## 9R-barium ruthenium trioxide (space group R-3m), Sn replacing Ru (SnRu) (site 2 of 2), 1 of 6 replaced
r²SCAN results
cell parameter a: 5.790 Å
c-axis length: 21.87 Å
avg. dopant–NN distance (6 neighbors): 2.065 Å
relative change in volume per atom: 2.546 %

## Zr₅C₄N (space group C2/m)
r²SCAN results
cell parameter a: 5.750 Å
lattice constant b: 3.319 Å
c-axis length: 13.65 Å

## rock-salt ScSe (space group Fm-3m), Ti substituting for Sc, 1 in 16
PBEsol results
cell parameter a: 5.383 Å
avg. dopant–NN distance (6 neighbors): 2.667 Å
relative change in volume per atom: -0.697 %

## MgCd₃S₃Se (space group Pmm2)
HSE06 results
cell parameter a: 4.173 Å
lattice constant b: 4.173 Å
c-axis length: 11.75 Å
D_calc: 4.356 g cm⁻³
mean distance to the closest neighbouring atom: 2.531 Å
average distance d_avg from Mg to the 4 nearest atoms: 2.464 Å

## AlB2-type niobium diboride (space group P6/mmm)
r²SCAN results
cell parameter a: 3.101 Å
c-axis length: 3.327 Å
measured: a = 3.1, c = 3.264 Å (C32, Nb-rich)

## trirutile VTa₂O₆
HSE06 results
remark: not the ground state
cell parameter a: 4.777 Å
c-axis length: 9.136 Å
measured: a = 4.667, c = 9.129 Å (diffraction)

## Hf₂Ge (space group I4/mcm), Pd replacing Hf (PdHf), 1 of 16 replaced
r²SCAN results
cell parameter a: 6.550 Å
c-axis length: 5.316 Å
avg. dopant–NN distance (15 neighbors): 3.194 Å
relative change in volume per atom: -0.963 %

## MgNaSb (space group P4/nmm)
r²SCAN results
cell parameter a: 4.642 Å
c-axis length: 7.637 Å
measured: a = 4.653, c = 7.64 Å (diffraction)

## AgLa₄Mg₃ (space group P4/mmm), In replacing Ag (InAg), 1 of 4 replaced
r²SCAN results
cell parameter a: 3.978 Å
c-axis length: 15.55 Å
avg. dopant–NN distance (8 neighbors): 3.399 Å
relative change in volume per atom: 0.944 %

## InAlSb2 (space group Pm)
r²SCAN results
cell parameter a: 7.788 Å
lattice constant b: 4.495 Å
c-axis length: 11.01 Å

## Ga₄Rh (space group P-42₁c)
r²SCAN results
cell parameter a: 4.950 Å
c-axis length: 6.558 Å
D_calc: 7.889 g cm⁻³
mean distance to the closest neighbouring atom: 2.538 Å
min. internuclear distance: 2.538 Å

## gray arsenic, Sn on a lattice site (SnAs), 1 of 54 replaced
r2SCAN+D3(BJ) results
cell parameter a: 3.765 Å
c-axis length: 10.66 Å
avg. dopant–NN distance (3 neighbors): 2.673 Å
relative change in volume per atom: 0.206 %